DFT results

formula, symmetry, method, isotropic shear modulus [GPa], isotropic Young's modulus [GPa], isotropic Poisson's ratio, elastic constant C11 [GPa], elastic constant C12 [GPa], elastic constant C13 [GPa], observed
CsCl-type TiCo, -, vdW-DF2, 58.2, 154, 0.328, 227, 111, 111, "shear modulus 54 GPa, Young's modulus 143 GPa, C11 203 GPa (rectangular parallelepiped resonance), C12 129 GPa (rectangular parallelepiped resonance)"
Nb2AlC MAX phase, P63/mmc, BLYP, 102, 251, 0.232, 279, 79.5, 108, "shear modulus 117 GPa (polycrystal, ultrasonic speeds of sound), Young's modulus 286 GPa, Poisson's ratio 0.21"
MnP-type NiSi, Pnma, DFT-r2SCAN, 90.2, 232, 0.289, 298, 177, 99.9, NiSi (Pnma): Young's modulus 132 GPa (average in polycrystalline thin film)
Pd, Fm-3m, PBE+D3, 50.9, 140, 0.379, 233, 174, 174, "shear modulus 43 GPa (polycrystal, coarse-grained, fully dense), Young's modulus 123 GPa (polycrystal, conventional grain size), Poisson's ratio 0.39 (fcc), C11 227.1 GPa (single crystal, 300 K), C12 176 GPa (cubic, single crystal)"